We ran hybrid DFT (HSE06) on Ba4SnGe3O12 in P1, No. 1 (-1% biaxial strain in the (001) plane) and found that its theoretical Eg is 4.68 eV.
When C6H5BrN2 in P-1, No. 2 (at 2 GPa) is calculated with HSE06+D3, the theoretical Eg is 3.05 eV.
When disilver carbonate in P2_1/m, No. 11 (-0.75% uniaxial strain along [100]) is calculated with hybrid DFT (HSE06), the theoretical Eg is 1.90 eV. When Ag2CO3 (P21/m) is measured, the optical gap is 2.36 eV (from a Tauc plot for an indirect gap, at an unstated temperature, by diffuse reflectance, on a powder).
We ran HSE06@PBE on Ca2AsI in P3m1, No. 156 (+3.38% shear strain between [0001] and [1-100]) and found that its theoretical Eg is 2.77 eV.
We ran r²SCAN0 on Mg2TiO4 in Imma (-0.8% biaxial strain in the (010) plane) and found that its theoretical Eg is 6.21 eV.
We ran AK13 on In4BNP4 in R3m and found that its theoretical Eg is 0.17 eV.
When CrSbF6 in R-3, No. 148 is calculated with evGW0@r²SCAN, the theoretical Eg is 5.93 eV.
When NaLiV2S4 in P-3m1, No. 164 is calculated with hybrid DFT (HSE06), the theoretical Eg is 0.87 eV.
We ran AM05 on Ba4MnCuSi6 in Fmm2, No. 42 (remark: not the ground state) and found that its theoretical Eg is 0.00 eV.
We ran HLE16 on In4AlP5 in I-4m2, No. 119 and found that its theoretical Eg is 1.57 eV. When Al0.2In0.8P (P63mc) is measured, the band gap is 1.8 eV (nanostructure, 300 K, broad cathodoluminescence peak assigned to the shell).
When GeSb4Se7 in P-3m1, No. 164 (+1.5% uniaxial strain along [1-100], other dimensions held) is calculated with SCAN+rVV10 (remark: doubtful: the gap is so narrow that the bands may be crossed or inverted), the theoretical Eg is 0.14 eV.
When BaNbP2O8 in P-3m1, No. 164 is calculated with DFT (LDA) (remark: doubtful: a missing or small moment may come from starting with too little spin, or none), the theoretical Eg is 0.00 eV.
We ran PBEsol+DMFT on BiTl2FeO6 in R3, No. 146 (remark: not the ground state) and found that its theoretical Eg is 1.09 eV.
When TaIr5 in C2/m, No. 12 (on the lattice of TaPt5) is calculated with SOGGA, the theoretical Eg is 0.00 eV.
When BaMnOsO6 in P312 (-4.5% biaxial strain in the (0001) plane, other dimensions held) is calculated with DFT (r2SCAN), the theoretical Eg is 0.00 eV.
We ran DFT (r2SCAN) on Au2Ag3 in I4/mmm, No. 139 and found that its theoretical Eg is 0.00 eV.
When Ga5AlSb3As3 in P3m1, No. 156 is calculated with hybrid DFT (HSE06), the theoretical Eg is 0.26 eV.
When Ba2RuPbS6 in P4/mmm, No. 123 (at 3 GPa) is calculated with hybrid DFT (HSE06), the theoretical Eg is 0.00 eV.
We ran DFT (r2SCAN) on BaMn2NP in Cmcm, No. 63 (at 10 GPa) (remark: not the ground state) and found that its theoretical Eg is 0.00 eV.
When Be2Sn2P3As in C2, No. 5 is calculated with DD-PBE0, the theoretical Eg is 1.32 eV.
We ran PBEsol+SOC on GaAl4BAs6 in P3m1, No. 156 (remark: doubtful: the gap is so narrow that the bands may be crossed or inverted) and found that its theoretical Eg is 0.14 eV.
We ran hybrid DFT (HSE06) on BaSrSe2O8 in P-3m1, No. 164 (on the lattice of BaSrS2O8) and found that its theoretical Eg is 6.17 eV.
We ran DFT (PBEsol) on IrCo4Ag in P3m1 and found that its theoretical Eg is 0.00 eV.
When C12H14Cl2N2O8 in P-1, No. 2 (at 3 GPa) is calculated with GW (G0W0 from r²SCAN), the theoretical Eg is 6.10 eV.
When IrAgNi2Al4 in R-3m, No. 166 is calculated with HISS+SOC, the theoretical Eg is 0.00 eV.
When MoCoFe2 in P4/mmm, No. 123 is calculated with DFT (r2SCAN) (remark: doubtful), the theoretical Eg is 0.00 eV.
When NaSnAs in R-3m, No. 166 is calculated with hybrid DFT (HSE06), the theoretical Eg is 0.24 eV. In the lab, NaSnAs (P63mc) shows a band gap of 0.65 eV (powder, diffuse reflectance).
When BeZnTe2 in P-4m2, No. 115 (+0.75% biaxial strain in the (001) plane) is calculated with WC, the theoretical Eg is 1.70 eV.
When Pd8Ga2Bi in C2/m (on the lattice of Pd8Si2Bi) is calculated with DFT (PBEsol), the theoretical Eg is 0.00 eV.
We ran r²SCAN+SOC on Zr4Ir4Si3Ge in Pm and found that its theoretical Eg is 0.00 eV.
We ran HSE06@PBE on La2Y3LuO9 in P3m1, No. 156 (-3.6% uniaxial strain along [0001], other dimensions held) and found that its theoretical Eg is 5.63 eV.
When MgHg3S4 in R3m (+1.6% biaxial strain in the (0001) plane) is calculated with M06-SX, the theoretical Eg is 1.06 eV.